Computed values

Q: What does DFT-PBEsol give for hexagonal Li3P (P63/mmc) (at 3 GPa)?
A: The volume is 13.7 Å³ per atom.
Experimentally, Li3P (P63/mmc) at ambient pressure has a volume of 14.63 Å³/atom (167 K, diffraction).

Task: estimate the HSEsol result for TiSTe (P-3m1).
Answer: calculated band gap 0.00 eV

Q: What does DFT-PBEsol give for Na$_{2}$Li$_{2}$PtO$_{4}$ (C2/m)?
A: The shear modulus (Hill average) is 37.59 GPa, the Young's modulus (Hill average) is 95.51 GPa, the Poisson's ratio (Hill average) is 0.271, the longitudinal speed of sound in a polycrystal is 4.778 km/s and the transverse speed of sound in a polycrystal is 2.680 km/s.

Task: estimate the PET-OMat-S (machine-learned potential) result for ZnHgTe2 (Pmn21) (at 1 GPa).
Answer: volume 32.2 Å³ per atom

Task: estimate the MACE-MPA-0 (machine-learned potential) result for B11 TiAg (P4/nmm) (uniaxial [110] strain of +2.4%).
Answer: lowest optical phonon at the zone centre (negative if imaginary) 80.56 cm⁻¹

Task: estimate the sX-LDA result for CsKPdC$_{2}$ (P3m1) (fixed RbKPdC$_{2}$ cell).
Answer: calculated smallest direct gap 2.857 eV

Q: What does PET-OMat-S (machine-learned potential) give for Ta$_{2}$Ni (Fmmm)?
A: The lowest optical phonon at the zone centre (negative if imaginary) is 85.12 cm⁻¹.

Task: estimate the DFT-PBEsol result for SrPbSb$_{2}$O$_{4}$Cl$_{2}$ (Amm2).
Answer: elastic Debye temperature 266.6 K

Q: What does SevenNet-l3i5 (machine-learned potential) give for scandium niobate (C2/m)?
A: The lowest optical phonon at the zone centre (negative if imaginary) is 80.09 cm⁻¹.

Q: What does r2SCAN+D3(BJ) give for SrCaMg$_{4}$Si$_{2}$Sn$_{2}$ (Amm2) (fixed SrCaMg$_{4}$Ga$_{2}$Sn$_{2}$ cell)?
A: The density of states within about 0.2 eV of the Fermi level is 0.328 states/eV per atom.

Task: estimate the MEAM (force field) result for V$_{3}$Ni$_{2}$ (I4/mmm) (uniaxial [001] strain of -1%).
Answer: energy relative to the unstrained cell 1.043 meV/atom and uniaxial stress, positive in tension -2.626 GPa

Q: What does PET-OMAD-S (machine-learned potential) give for Pb$_{4}$S$_{3}$Se (R3m)?
A: The elastic constant C11 is 55.25 GPa, the elastic constant C12 is 47.35 GPa, the elastic constant C13 is 4.91 GPa, the elastic constant C33 is 19.48 GPa and the elastic constant C44 is 13.98 GPa.

Task: estimate the HSE06+D3(BJ) result for ZrSn2Se6 (R-3) (remark: without LO-TO splitting).
Answer: top optical phonon 263 cm⁻¹

Task: estimate the SevenNet-0+D3(BJ) (machine-learned potential) result for calcium indate (Fd$\bar{3}$m).
Answer: energy of formation -2.12 eV per atom

Task: estimate the PET-OMat-S (machine-learned potential) result for Mn$_{9}$Co$_{2}$Pt (P$\bar{3}$m1).
Answer: volume 11.9 Å³ per atom

Q: What does DFT (r2SCAN) give for Sc$_{2}$InYN$_{4}$ (P4mm)?
A: The volume is 12.7 Å³ per atom.

Task: estimate the PBEsol+D3 result for potassium lanthanum sulfide (R$\bar{3}$m) (uniaxial [1$\bar{1}$00] strain of +1.5%).
Answer: volume 28.1 Å³ per atom
When unstrained KLaS2 (R-3m) is measured, the volume is 28.79 Å³/atom (300 K, diffraction).

Q: What does PET-MAD-S 1.6 (machine-learned potential) give for Al$_{2}$BNP$_{2}$ (Cm)?
A: The volume is 13.9 Å³ per atom.

Task: estimate the DFT (r2SCAN) result for chalcopyrite CuBSe$_{2}$ (uniaxial [110] strain of +3%).
Answer: static permittivity 10.0

Task: estimate the optB88-vdW result for W$_{3}$SSe$_{5}$ (P3m1) (fixed Zr$_{3}$SSe$_{5}$ cell).
Answer: density of states within about 0.2 eV of the Fermi level 0.680 states/eV per atom

Task: estimate the DFT (r2SCAN) result for zinc-blende gallium(III) nitride (F$\bar{4}$3m) (under biaxial strain of -2.4% in the (001) plane).
Answer: volume 11.2 Å³ per atom
Experiment gives unstrained GaN (P63mc) a volume of 11.52 Å³/atom (diffraction).

Task: estimate the CHGNet 0.3.0 (machine-learned potential) result for Nb$_{3}$CuAu$_{2}$Zn$_{6}$ (Cmmm) (uniaxial [010] strain of -2.4%) (remark: without LO-TO splitting).
Answer: top optical phonon 184 cm⁻¹

Task: estimate the PBEsol+DMFT result for LaNiZnGe2 (I-4m2).
Answer: largest lasting moment of a d shell in the paramagnet 0.045 μB, largest instantaneous moment of a d shell 0.974 μB and mass enhancement of the quasiparticles 1.133

Q: What does DFT (r2SCAN) give for calcite CaCO3 (R-3c) (+2.25% biaxial strain in the (10-10) plane, other dimensions held)?
A: The mean distance to the nearest neighbour is 1.513 Å, the shortest distance from Ca to its first shell of neighbours is 2.388 Å and the longest distance from Ca to its first shell of neighbours is 2.415 Å.

Q: What does DFT-PBEsol give for LiNa2CuO2 (I4/mmm)?
A: The bulk modulus is 53 GPa.

Q: What does DFT (r2SCAN) give for AgAlSiS$_{4}$ (I$\bar{4}$) (under biaxial strain of -0.5% in the (001) plane)?
A: The strain normal to the (001) plane is 0.623 %.

Task: estimate the HISS result for NbRu2Zn (Fm-3m) (at 10 GPa).
Answer: lowest optical phonon at the zone centre (negative if imaginary) 204.2 cm⁻¹

Q: What does DFT (r2SCAN) give for NbTiZnIn (P4mm) (fixed HfTiZnIn cell)?
A: The mean distance to the nearest neighbour is 2.842 Å and the mean distance from the Nb site to its 12 nearest neighbours is 2.976 Å.

Task: estimate the DFT (r2SCAN) result for antiperovskite Ti$_{3}$InN.
Answer: volume 14.6 Å³ per atom

Q: What does DFT-PBEsol give for SrBa<sub>2</sub>TeS<sub>2</sub> (Cm, no. 8)?
A: The energy of formation is -1.99 eV per atom.

Task: estimate the DFT-PBEsol result for InSn (P4/mmm) (uniaxial [100] strain of +2%) (remark: doubtful: the k-mesh, or the interpolation on it, may be too coarse).
Answer: lowest optical phonon at the zone centre (negative if imaginary) 26.67 cm⁻¹

Task: estimate the DFT-PBEsol result for CoPd$_{3}$ (P4/mmm) (under biaxial strain of -1% in the (001) plane).
Answer: volume 13.6 Å³ per atom